With PBEsol, we obtain for TaBiBa₂O₆ (C2/m) (-2% [001] uniaxial strain) an energy difference ΔE with respect to the unstrained lattice of 3.222 meV atom⁻¹ and a uniaxial stress σ (positive in tension) of -3.294 GPa.
Calculations on Al₈La₃Sr (P3m1) with PET-MAD-S 1.6 (machine-learned potential) yield a stiffness matrix element C44 of 39.64 GPa, a Voigt-Reuss-Hill Poisson ratio ν_VRH of 0.231, an isotropic aggregate V_P of 4.747 km s⁻¹, a v_t (polycrystal) of 2.809 km s⁻¹ and a Debye temperature Θ_D from the average sound velocity of 326.5 K.
With r²SCAN+rVV10+SOC, we obtain for NbTiPb₂O₆ (P4/mmm) an average DOS within approximately ±0.2 eV of the Fermi level of 0.287 states/eV per atom.
With MACE-MPA-0 (machine-learned potential), we obtain for rhombohedral perovskite CuLaO₃ a minimum optical phonon frequency ω_min at the Γ point (imaginary modes negative) of 57.46 1/cm.
With PBEsol, we obtain for VNi3 (I4/mmm) (on the lattice of TaNi3) a Fermi velocity averaged over the Fermi surface of 2.472 10⁵ m/s, a highest spin magnetic moment among all atomic sites of 0.000 μB, a direction-averaged Drude plasma frequency of 3.577 eV, a bare in-plane plasma frequency ω_p,ab of 3.612 eV, an ω_p ∥ c of 3.506 eV and a mean ρ_0 × λ over crystal directions of 12.65 10⁻¹⁶ Ω m².
With PBEsol, we obtain for BiCa₂Sb₂ (Immm) a bulk modulus of 46 GPa.
With PET-MAD-S 1.6 (machine-learned potential), we obtain for Ru₂Nb₂CN₂ (Imm2) (remark: without LO-TO splitting) an ω_max(Γ) of 616 1/cm.
With r2SCAN, we obtain for Au₂InAsS₄ (P1) a static dielectric constant ε_0 of 10.3.
Calculations on Sr₃GeO₅ (P4̄3m) with TM yield a heat of formation of -2.60 eV atom⁻¹.
Calculations on LiZrCu4 (F-43m) (+4.5% shear strain between [110] and [001]) with PET-MAD-S 1.6 (machine-learned potential) yield an energy difference ΔE with respect to the unstrained lattice of 5.521 meV atom⁻¹ and a shearing stress of 2.906 GPa.
Calculations on Al₂NiRh (Cmmm) with PBEsol yield a bulk modulus of 190 GPa.
Calculations on HfNi2Si2 (I4/mmm) (at 20 GPa) with PET-MAD-S 1.6 (machine-learned potential) yield a minimum optical phonon frequency ω_min at the Γ point (imaginary modes negative) of 175.9 1/cm.
With SevenNet-l3i5 (machine-learned potential), we obtain for MnIrCo4 (F-43m) (remark: without LO-TO splitting) an ω_max(Γ) of 485 1/cm.
With LDA, we obtain for ordered Sn₀.₄Ge₀.₆ (Imm2) an average DOS within approximately ±0.4 eV of the Fermi level of 0.119 states/eV per atom.
With PBEsol+DMFT, we obtain for BaRu2C2 (I4/mmm) (on the lattice of BaFe2C2) a maximum long-time d-shell magnetic moment in the paramagnetic phase of 0.116 μB, a maximum instantaneous local moment of a d shell of 1.513 μB and a quasiparticle mass enhancement 1/Z of 1.125.
With r2SCAN, we obtain for Al₂InLi₃Se₆ (I4̄) a heat of formation of -1.19 eV atom⁻¹.
With HISS, we obtain for GaAgCl₃Br (P1) (-1% [100] uniaxial strain) (remark: without LO-TO splitting) an ω_max(Γ) of 374 1/cm.
With PBEsol+SOC, we obtain for V₃SnCGe₃ (P3m1) (constrained to the SnSi₃CGe₃ lattice) a theoretical electronic band gap of 0.00 eV.
Calculations on GaAgSe₂O₈ (C2/m) ((001)-plane biaxial strain: -2%) with LDA yield a theoretical electronic band gap of 1.42 eV.
Calculations on ordered Mg₀.₂Zn₀.₈S₀.₆Te₀.₄ (I4̄m2) (constrained to the MgCd₄S₃Te₂ lattice) with r²SCANh yield a theoretical smallest direct gap of 1.786 eV.
With HSE06, we obtain for AgGaSe₂ (silver gallium selenide) (R3̄m) an atomic volume of 24.1 A^3/atom. Experimentally, AgGaSe2 (I-42d) has a volume of 24.42 Å³/atom (diffraction).
With r2SCAN, we obtain for BiYNa₂O₄ (P2/m) an a of 5.896 Å, a b-axis length of 3.449 Å, a c lattice constant of 6.014 Å, a ρ of 5.884 g/cm³, an average nearest-neighbor distance ⟨d_NN⟩ of 2.365 Å and a conventional-cell β of 109.7 degrees.
Calculations on HfSSe (P3m1) (-2.4% biaxial strain in the (0001) plane) with rev-vdW-DF2 yield a minimum optical phonon frequency ω_min at the Γ point (imaginary modes negative) of 24.13 1/cm.
Calculations on Au₂PtY (I4/mmm) with r2SCAN yield an atomic volume of 18.8 A^3/atom.
With r2SCAN, we obtain for Zn₄SnSe₅ (Imm2) ((001)-plane biaxial strain: +0.5%) an energy difference ΔE with respect to the unstrained lattice of 0.208 meV atom⁻¹ and an average in-plane normal stress (+ tensile, − compressive) of 0.262 GPa.
With r2SCAN, we obtain for AlGa₂PSb₂ (P3m1) ((101̄0)-plane biaxial strain: +2%) a theoretical electronic band gap of 0.00 eV.
Calculations on InCu₂ (Cmcm) (8 GPa) with r2SCAN yield an average DOS within approximately ±0.2 eV of the Fermi level of 0.255 states/eV per atom.
With r²SCAN+rVV10, we obtain for Bi₂SrO₄ (C2/m) (+1% [001] uniaxial strain) a theoretical electronic band gap of 3.07 eV.
Calculations on WNi3In2 (P4/mmm) (on the lattice of WNi3Mg2) with PBEsol yield a minimum optical phonon frequency ω_min at the Γ point (imaginary modes negative) of 83.18 1/cm.
With HSE06, we obtain for AlMgTlCl₆ (P312) an atomic volume of 27.9 A^3/atom.
Calculations on cubic double perovskite barium zinc tungstate with r2SCAN yield an atomic volume of 13.4 A^3/atom. As measured, it has a volume of 13.37 Å³/atom (diffraction).
Calculations on La₂Y₂O (P4/mmm) (constrained to the Y₂Sc₂O lattice) with r2SCAN yield an average DOS within approximately ±0.2 eV of the Fermi level of 0.948 states/eV per atom, a direction-averaged Drude plasma frequency of 4.295 eV, a bare in-plane plasma frequency ω_p,ab of 4.370 eV, an ω_p ∥ c of 4.143 eV, a mean ρ_0 × λ over crystal directions of 12.48 10⁻¹⁶ Ω m² and a (ρλ)_ab of 12.75 10⁻¹⁶ Ω m².